B1WC predicts that Mg3 Se1 Te2 (Cm) has a calculated E_gap of 3.0 eV.

r2SCAN-L gives Hf3 Ni1 Rh4 (P4/mmm) a calculated E_gap of 0.0 eV.

B1WC predicts that Al1 Ga2 O6 Sc1 (C2/c) has a calculated E_gap of 4.6 eV.

Experiment gives bulk Nb5 Se4 (I4/m) a band gap of 0 eV (a metal, no gap). HSE06 predicts that the (101) facet of Nb5 Se4 (I4/m) (film thickness 6.4 Å) has a calculated E_gap of 0.0 eV.

HSE06 gives the (11-20) facet of C1 Nb1 Ru1 Zr1 (P-6m2) (film thickness 7.8 Å) a calculated E_gap of 0.0 eV.

HSE06 gives In2 Pd3 Zn1 (P4/mmm) a calculated E_gap of 0.0 eV.

HSE06 predicts that the (100) facet of Al1 Ru1 Zr1 (Cmcm) (film thickness 8.2 Å) has a calculated E_gap of 0.0 eV.

r2SCAN+SOC predicts that the (11-20) facet of Rh3 Sb1 Zn2 (P-3m1) (film thickness 4.3 Å) has a calculated E_gap of 0.0 eV.

AM05 gives the (100) surface of LaNiCuSi2 (I-4m2) (6.1 Å film) a calculated E_gap of 0.0 eV.

HSE06 predicts that a thin film exposing the (10-10) face of Cu1 Rh3 Ti2 (approx. thickness: 7 Å, orientation: {211} (parent cubic basis), substitution: Au for outermost Cu) has a calculated E_gap of 0.0 eV.

PBEsol gives I1 N1 U1 (P4/nmm) (remark: doubtful) a calculated E_gap of 0.0 eV.

HSEsol gives the (110) facet of Ba2 Bi2 Mg1 (Cmc21) (film thickness 9.6 Å) a calculated E_gap of 1.0 eV.

PBEsol gives the (010) facet of Ge1 Si2 Sn3 (Cm) (slab thickness 4.2 Å, H-passivated) a calculated E_gap of 1.7 eV.

M11 predicts that Mg5 Se1 Sr1 Te5 (Cm) has a calculated E_gap of 6.4 eV.

PBEsol+D3(BJ) predicts that the (11-20) surface of Ba3AlN3 (P63/m) (8.0 Å film) has a calculated E_gap of 0.0 eV.

HSEsol predicts that Cd5 Mg3 Si4 (P-43m) has a calculated E_gap of 0.0 eV.

BEEF-vdW gives Cl6 Cs1 V1 (F-43m) a calculated E_gap of 1.0 eV.

HSE06 gives Au1 Bi1 Ca1 Se3 (P21/m) a calculated E_gap of 0.7 eV.

r2SCAN+SOC gives Rh3 Sc1 Y2 (Cmmm) a calculated E_gap of 0.0 eV.

PBEsol predicts that the (101) facet of Al5 Cu1 (P4/mmm) (film thickness 8.2 Å) has a calculated E_gap of 0.0 eV.

r2SCAN gives the (010) facet of Cu2 Ge1 Hg1 S3 Te1 (Cm) (film thickness 4.0 Å) a calculated E_gap of 1.5 eV.

HSE12 gives a thin film exposing the (110) face of As2 Si1 Sr1 (ca. 10 Å thick, in the ordered crystal's own setting) a calculated E_gap of 1.9 eV.

PBEsol gives Cd2 S5 Zn3 (Cm) a calculated E_gap of 1.4 eV.

r2SCAN-L predicts that a nanosheet of In1 S4 Sb1 (P2/m) (N = 3 layers) has a calculated E_gap of 0.5 eV.